compound, space group, system, method, remark, result, measured
Fe3SnGe, R3m, -0.75% biaxial strain in the (0001) plane, PBE, -, net magnetization 1.2 μ_B/atom, -
InGa3P3As, Cm, -, MACE-MPA-0 (machine-learned potential), -, average volume per atom 23 Å³/atom, -
Ge2SeTe, -, freestanding sheet, r2SCAN+rVV10, -, cell length a 4.033 Å; b lattice parameter 4.351 Å; mean nearest-neighbor separation 2.614 Å; thickness between the outermost atoms 8.755 Å; shortest bond length from Se to its first coordination sphere 2.532 Å; longest Se bond length in the first coordination shell 2.629 Å, -
Ba2ZrTiO6, P4/mmm, -1.5% biaxial strain in the (001) plane, PET-OMAD-S+D3(BJ) (machine-learned potential), -, "E_strain 7.124 meV per atom; average in-plane normal stress (+ tensile, − compressive) -5.898 GPa", -
B2 AuZn, -, "(001) biaxial strain, ε = -2%", PBE, -, "electronic density of states near the Fermi level (within about 0.2 eV) 0.243 states/eV per atom; avg. Fermi velocity vF 14.45 10⁵ m/s; E_strain -0.658 meV per atom; average in-plane normal stress (+ tensile, − compressive) -0.699 GPa", -
Cs2Al2SO3, R-3m, -0.75% biaxial strain in the (0001) plane, PBE, -, computed minimum vertical band gap 3.643 eV, -
Au4Pd5Sn3, P3m1, -, PBEsol, -, E_form -0.3 eV atom⁻¹, -
ZrSi3O8, P3, "+1.6% strain along the [0001] axis, no transverse cell relaxation", HSE06@PBE, -, computed minimum vertical band gap 6.711 eV, -
GaAlO3, R3c, "(0001) biaxial strain, ε = -0.75%", PBEsol, -, computed minimum vertical band gap 4.065 eV, "GaAlO3 (alloy, R-3c): band gap 6.45 eV (film, XPS energy-loss onset)"
WReO6, Pmma, +3% uniaxial strain along [100], PBEsol, doubtful, E_strain 8.737 meV per atom, -
Ge3C, P3m1, "(0001) biaxial strain, ε = +0.8%", GFN1-xTB (tight binding), -, average volume per atom 19 Å³/atom, -
Bi2S3, -, freestanding sheet, r²SCAN, -, electron affinity χ 5.2 eV, -
CuAu-ordered Ga2AsP, -, -, PBE, doubtful, direction-averaged optical dielectric constant 13.06; n∞ (orientational average) 3.614, -
CoPd2Si6, Immm, -, LDA (VWN), -, electronic DOS g(EF) 0.196 states/eV per atom, -
MgCu2ZnO4, Pmmm, -, LDA, -, electronic density of states near the Fermi level (within about 0.2 eV) 0.365 states/eV per atom, -
CuAlTe2, P3m1, "(0001) biaxial strain, ε = -0.5%", LDA, -, lowest optical-branch frequency at the BZ center (negative for an imaginary mode) 35.55 cm^-1, -